DFT results

1. TaMoCo3Ni3 [Amm2]: DFT-HSE06 electronic density of states near the Fermi level (within about 0.2 eV) 0.290 states/eV per atom, G_VRH 123.0 GPa, Young's modulus (Voigt–Reuss–Hill average) 320.5 GPa, Hill-averaged Poisson ratio 0.303, longitudinal sound speed in the polycrystalline material 6.164 km s⁻¹, shear sound speed (polycrystalline) 3.276 km s⁻¹
2. Cu1 Ni2 Ti5 [Imm2, No. 44], with the lattice vectors of Ni2CuAl5: DFT-PBEsol electronic density of states near the Fermi level (within about 0.2 eV) 1.364 states/eV per atom, G_VRH 34.67 GPa, Young's modulus (Voigt–Reuss–Hill average) 97.90 GPa, Hill-averaged Poisson ratio 0.412, longitudinal sound speed in the polycrystalline material 5.896 km s⁻¹, shear sound speed (polycrystalline) 2.283 km s⁻¹
3. Cu3 Pd5 [I4mm, No. 107], with the lattice vectors of Ag5Cu3: PET-MAD-S 1.6 (machine-learned potential) B0 92 GPa
4. O6 S1 Sb2 [Ccce, No. 68]: DFT-r2SCAN onset of the high-absorption region (α ≥ 10/μm) 3.393 eV, optical reflectivity at a wavelength of 589 nm 17.81 %, index of refraction n for 589 nm light 2.461, extinction coefficient at 589 nm 0.002, index of refraction n for 193 nm light 2.229, extinction coefficient at 193 nm 1.495
5. Ag2 Cr2 O7 [C2/m, No. 12]: DFT-HSE06 computed Eg 1.7 eV
6. VWMo2Se8 [Imm2]: vdW-DF-cx electronic density of states near the Fermi level (within about 0.4 eV) 0.308 states/eV per atom
7. Co2 Ni1 Ta1 [I-4m2, No. 119], shear strain of +4.5% between the [100] and [001] directions: DFT-PBEsol electronic density of states near the Fermi level (within about 0.2 eV) 0.829 states/eV per atom, mean Fermi velocity ⟨vF⟩ 2.275 10⁵ m/s, spin polarization P close to the Fermi level -46.01 %, maximum atom-resolved spin moment 0.897 μB, elastic strain energy 11.13 meV per atom, shear stress 6.690 GPa
8. O'3-NaNiO2 [C2/m], +1.5% biaxial strain in the (001) plane: DFT (LDA) volume 9 Å3/atom [experiment: unstrained NaNiO2 (C2/m): volume = 9.98 Å³/atom (diffraction)]
9. SeO2 [Pmc21], +1.5% biaxial strain in the (100) plane: PBE0 computed Eg 5.9 eV
10. In5AlAs4Sb2 [Pmm2], +1.8% shear strain between [010] and [100]: MACE-MPA-0+D3(BJ) (machine-learned potential) elastic strain energy 0.327 meV per atom, shear stress 0.197 GPa
11. Co2 Pd1 Pt1 [P4/mmm, No. 123]: DFT-r2SCAN (remark: without LO-TO splitting) highest phonon wavenumber at q = 0 (without LO–TO splitting) 255 1/cm
12. Cr3Fe3Ge2 [R32]: DFT-PBEsol volume 11 Å3/atom
13. B6 Mn2 Sc1 [Immm, No. 71]: BLYP net spin moment 0.1 Bohr magnetons per atom
14. W1 Y2 [I4/mmm, No. 139], at 4 GPa: DFT-HSE06 lowest optical phonon frequency at Γ (imaginary shown as negative) 109.5 1/cm
15. Hg2 S2 Se3 Zn3 [Imm2, No. 44]: WC (remark: doubtful: the gap is so narrow that the bands may be inverted) directional harmonic mean hole mass ⟨1/mh*⟩⁻¹ 0.111 m_e
16. Ag2 Cu1 Fr3 Sb2 [C2/m, No. 12]: DFT-r2SCAN computed Eg 1.4 eV